{"compound": "ordered Sn0.1875Si0.125Ge0.6875", "space_group": "Pm", "method": "SevenNet-l3i5 (machine-learned potential)", "polycrystalline longitudinal elastic wave velocity vl [km/s]": 4.247, "transverse acoustic velocity vT in polycrystalline form [km/s]": 2.158, "elastic-constant Debye temperature TD [K]": 244.8}
{"compound": "rocksalt sodium bromide", "expt.": "longitudinal speed of sound 3.28 km/s (at 298 K), transverse speed of sound 1.912 km/s (NaCl structure, polycrystal, derived from elastic constants and density, VRH average), Debye temperature 225 K (from elastic constants at 4.2 K)", "method": "TPSS", "polycrystalline longitudinal elastic wave velocity vl [km/s]": 3.241, "transverse acoustic velocity vT in polycrystalline form [km/s]": 1.891, "elastic-constant Debye temperature TD [K]": 207.8}